DFT results

[HSE06 hybrid DFT] ZnSiAsP (I212121): cell volume per atom = 20.3 A^3/atom
[r2SCAN+D3(BJ)-ATM] Cu2Ge3O8 (C2/m) (remark: not the ground state): cell volume per atom = 10.2 A^3/atom
[HSE06 hybrid DFT] NaLiPb2S3 (No. 8): cell volume per atom = 26.3 A^3/atom
[SevenNet-0 (machine-learned potential)] Ti2Ag3 (No. 129): cell volume per atom = 17.6 A^3/atom
[r2SCAN meta-GGA] RuRh4Ni (No. 6): cell volume per atom = 13.3 A^3/atom
[DFT (PBEsol)] LaNiBN (No. 129): cell volume per atom = 12.6 A^3/atom [observed: volume 13.29 Å³/atom (diffraction)]
[PET-MAD-S 1.6 (machine-learned potential)] RuH (Fm-3m): cell volume per atom = 7.8 A^3/atom
[DFT (PBEsol)] Fe3As (No. 194): cell volume per atom = 11.4 A^3/atom
[DFT (PBEsol)] Hg2Mo2NiIr3 (No. 107): cell volume per atom = 15.3 A^3/atom
[rev-vdW-DF2] HfZrS6 (No. 6): cell volume per atom = 20.5 A^3/atom
[HSE06 hybrid DFT] V6Nb (No. 148): cell volume per atom = 13.8 A^3/atom
[r2SCAN meta-GGA] WPt3 (P63/mmc): cell volume per atom = 15.3 A^3/atom
[DFT (PBEsol)] MgMo2Ni2Rh (I4mm): cell volume per atom = 13.5 A^3/atom
[r2SCAN meta-GGA] NbCo8 (Immm): cell volume per atom = 11.5 A^3/atom
[r2SCAN+D3(BJ)+SOC] MgLaCdIn (No. 216): cell volume per atom = 25.5 A^3/atom
[r2SCAN meta-GGA] Ba3Sr2CaO6 (P-62m): cell volume per atom = 18.2 A^3/atom